Computed values

Rb2UBr6 (space group Fm-3m), biaxially strained by +1.5% in the (001) plane | v2-sregTM | largest spin moment on one atom 2.107 μB
MoSbF6 (space group R-3) | DFT-PBEsol | largest spin moment on one atom 2.454 μB
Sn2GePb5 (space group Amm2) | DFT-r2SCAN | density of states within about 0.2 eV of the Fermi level 0.187 states/eV per atom
ordered GeSe0.25Te0.75 (space group Pmc21), biaxially strained by -1.5% in the (001) plane | rev-vdW-DF2 | energy relative to the unstrained cell 5.081 meV/atom | mean in-plane stress, positive in tension -2.102 GPa
Fe3CoNi8 (space group C2/m) | MEAM (force field) (remark: without LO-TO splitting) | highest zone-center phonon frequency 307 cm-1
HfNb2Pd15Si3 (space group Cmmm) | PET-OMAD-S (machine-learned potential) | volume 15 Å³/atom
Sr2MnGa2O6 (space group R-3m), at 5 GPa | DFT-HSE06 | net magnetic moment 0.3 μB/atom
AlB2-type USi2, biaxially strained by +2% in the (10-10) plane | DFT-PBEsol | net magnetic moment 0.5 μB/atom
Fe3B (space group Pnma), [001] axis strained uniaxially by +1.5% | DFT-HSE06 (remark: doubtful) | volume 10 Å³/atom
Ca3Ga4Si2 (space group C2/m), [100] axis strained uniaxially by -1% | DFT-PBEsol | volume 21 Å³/atom
Nb2MoRu4Ag (space group P4/mmm), biaxially strained by -2% in the (001) plane | rMS-RPBEl | volume 15 Å³/atom
Cr8Ni (space group I4/mmm) | DFT-PBEsol | formation energy 0.1 eV/atom
Sn (space group P43212) | vdW-DF-cx | theoretical band gap 0.0 eV; vs lab value: Sn (α): band gap 0.0 eV (0 K, direct)
Ta2Mo5 (space group R-3m) | DFT (LDA) (remark: doubtful: it includes the strain energy of another functional's geometry) | formation energy -0.1 eV/atom
ZnAs2Te (space group R3m) | HSE06+D3 | theoretical smallest direct gap 1.125 eV | hole mass (harmonic mean over directions) 0.254 m_e
chalcopyrite AgInSe2, [001] axis strained uniaxially by +0.8% | DFT-PBEsol | volume 27 Å³/atom; vs lab value: unstrained AgInSe2 (I-42d): volume 27.27 Å³/atom (diffraction)